With r2SCAN meta-GGA, we obtain for CaGeO<sub>3</sub> perovskite (Pnma) a lattice constant a of 5.286 Å, a lattice parameter b of 7.448 Å, a length of lattice vector c of 5.261 Å, a ρ<sub>calc</sub> of 5.154 g/cm3, a mean nearest-neighbour distance of 1.984 Å and a minimum distance between any two atoms of 1.897 Å. Experimentally, it has a = 5.261, b = 5.27, c = 7.447 Å (orthorhombic GdFeO3-type perovskite, single crystal, 300 K, Pbnm setting, single-crystal X-ray diffraction, on the paper's own axes) and a density of 5.17 g/cm³ (perovskite).
Calculations on a MgSnPAs(010) slab (Cc) (12.7 Å film) with optPBE-vdW (remark: doubtful: it includes the strain energy of another functional's geometry) yield a specific surface energy of 0.72 J/m^2.